Calculated properties

CaBi2TiO6 in R3, #146, under 16 GPa pressure
functional: r2SCAN meta-GGA
average volume per atom: 12.3 Å³/atom

Ag2HgSiSTe3 in Cm, #8
functional: MS-PBEl
average volume per atom: 29.8 Å³/atom

Ta2Ni3 in P4/nmm, #129, biaxial ε_∥ = -1%, (001) plane
functional: SevenNet-l3i5 (machine-learned potential)
average volume per atom: 13.6 Å³/atom

RuAl2 in Pnma, #62
functional: vdW-DF2
average volume per atom: 14.8 Å³/atom

BaCuSO in Pmmm, #47, ε_[001] = +1.5%, uniaxial
functional: r2SCAN meta-GGA
average volume per atom: 20.2 Å³/atom

InAl4PSb4 in I-4, #82, under 1 GPa pressure
functional: PET-OMat-S (machine-learned potential)
average volume per atom: 28.5 Å³/atom

FeGaAl in I4mm, #107, under 4 GPa pressure
functional: r2SCAN meta-GGA
average volume per atom: 12.2 Å³/atom

β-W, ε_[110] = -1%, uniaxial
functional: spline MEAM (force field)
average volume per atom: 15.9 Å³/atom
measured: unstrained W (Pm-3n): volume = 16.42 Å³/atom (diffraction)

Rn in Im-3m, #229
functional: r2SCAN+D3(BJ)
average volume per atom: 68.0 Å³/atom

NiPtSi4 in P21212, #18
functional: rMS-RPBEl
average volume per atom: 14.7 Å³/atom

NaNdO2 in R-3m, at 6 GPa
functional: DFT (PBEsol)
average volume per atom: 13.7 Å³/atom

A15 Ta3Au, ε_[110] = -1.2%, uniaxial
functional: r2SCAN meta-GGA
average volume per atom: 17.7 Å³/atom
measured: unstrained Ta3Au (Pm-3n): volume = 17.78 Å³/atom (diffraction)